Computed values

KAgHg(CN)3 in C2/m, #12 | r2SCAN+rVV10 | formation energy per atom 0.2 eV/atom
CaMgN2 in P63/mmc, #194 | r2SCAN | mean atomic volume 12 Å³/atom
BaZnPF in P4/nmm, #129 | PBEsol, fully quasi-harmonic | full-QHA α_V/3 at 300 K (PBEsol) 17.4 ppm/°C
Sc2Te in P4/nmm | PBE | formation energy per atom -0.8 eV/atom
Fe7ZnC in I-4m2, #119 | PBE | formation energy per atom 0.0 eV/atom
AlPO4 in Cc, #9 | r2SCAN0 | mean atomic volume 16 Å³/atom; vs experimental value: AlPO4 (P3121): volume 12.86 Å³/atom (diffraction)
Ba2MnSbO6 in R-3m, #166 | r2SCAN+U | net magnetization 0.0 μB per atom
tetradymite-type Bi2Te2Se | r2SCAN+D4 | net magnetization 0.0 μB per atom
Li2MnO2 in C2, #5 | r2SCAN+rVV10 | formation energy per atom -2.0 eV/atom
LiFeO2 in Pna21, #33 | r2SCAN+U | density ρ 3.56 g/cm^3 | energy relative to the most stable decomposition products 12 meV per atom; vs experimental value: LiFeO2 (cubic, Fm-3m): density 4.368 g/cm³ (single crystal)
Cs2Pd3S4 in Fmmm | r2SCAN+rVV10 | formation energy per atom -0.9 eV/atom
Mg2CO4 in Fd-3m, #227 | r2SCAN | high-frequency dielectric constant ε_∞ (r2SCAN) 3.18
VBO4 in R-3 | HSE06 | calculated E_g^dir 4.51 eV
Ca3InTeI5 in R3m, #160 | optB86b-vdW (remark: the crystal is unstable) | reaction energy for release of solid iodine 0.83 eV per I atom
Gd3Mg8Bi8 in R-3m, #166 | r2SCAN+rVV10 | net magnetization 0.4 μB per atom
Cs2As3 in Fmmm | r2SCAN+rVV10 | modulus of rigidity (G) 5 GPa | Young modulus 15 GPa
Cs5Pb3F15 in P63mc, #186 | r2SCAN+rVV10 | mean atomic volume 20 Å³/atom
Cs2FeTiO4 in C2, #5 | r2SCAN+U (remark: the magnetic order is undecided) | net magnetization 0.5 μB per atom
KB3H3 in Fm-3m, #225 | PBE | net magnetization 0.0 μB per atom
LuSc2Hf6 in Cmcm, #63 | r2SCAN | formation energy per atom 0.0 eV/atom
Ba2AuInO6 in Fm-3m, #225 | r2SCAN+rVV10 | formation energy per atom -1.8 eV/atom
K2Cu2TiS4 in P42/mcm, #132 | PBE | density ρ 3.13 g/cm^3 | energy relative to the most stable decomposition products -69 meV per atom | cohesive energy 4.00 eV/atom
NiSe4S2Br2 in P-1 | HSE06 | calculated E_gap 1.9 eV
double perovskite Sr2CuWO6 | r2SCAN | compression modulus 141 GPa